r2SCAN meta-GGA gives Y2PtAs2 (space group P6_3/mmc) a calculated band-gap energy of 0.00 eV.

r2SCAN meta-GGA gives K2MgCdF6 (space group P4/mmm) a cell volume per atom of 14.7 Å³ per atom.

r²SCAN+rVV10 predicts that Na3Ca3AlAs4 (space group P6_3mc) has a cell volume per atom of 24.7 Å³ per atom. In experiments on Na3Ca3AlAs4 (P63mc), the volume is 25.07 Å³/atom (diffraction).

HSE06 hybrid DFT gives AlSeI (space group Pmn21) a calculated direct band gap of 2.64 eV.

r²SCAN+U+rVV10 predicts that Cs2V2HCl5 (space group Amm2) has a cell volume per atom of 25.7 Å³ per atom.

r²SCAN+U fit to orders, Monte Carlo gives CoFeF6 (space group P-1) (transition: Curie) a Curie temperature from energy mapping of 406 K.

r2SCAN meta-GGA predicts that Ca3HgTl (space group P4_2/mnm) has a total magnetic moment per atom of 0.00 μB/atom.

HSE06 hybrid DFT predicts that Se2Br (space group Cm) has a calculated band-gap energy of 1.83 eV.

HSE06 hybrid DFT gives Li4Ba3As4 (space group Immm) a cell volume per atom of 24.1 Å³ per atom.

r2SCAN meta-GGA predicts that Ta2Zn3Al (space group R-3m) has a ρ of 10.98 g/cm³, an atomisation energy per atom of 4.24 eV/atom and a DOS at the Fermi level of 0.383 per eV per atom.

r²SCAN+rVV10 gives KCoTeCl (space group P4/nmm) a total magnetic moment per atom of 0.00 μB/atom.

HSE06 hybrid DFT gives Co2PoI5 (space group P1) a calculated direct band gap of 1.39 eV.

r2SCAN meta-GGA gives beta-InSe (space group P63/mmc) a ρ of 5.22 g/cm³, a ΔE vs. competing phases of -61 meV/atom and an atomisation energy per atom of 3.14 eV/atom. In experiments on it, the density is 5.55 g/cm³ (hexagonal).

r2SCAN meta-GGA gives AgBaErS3 (space group C2/m) a ρ of 5.77 g/cm³ and a ΔE vs. competing phases of 11 meV/atom.

r2SCAN meta-GGA predicts that Sc2Co3Al (space group R32) has a total magnetic moment per atom of 0.56 μB/atom.

HSEsol gives Cs2PdSb2 (space group Cmcm) a ΔHf of -0.62 eV/atom.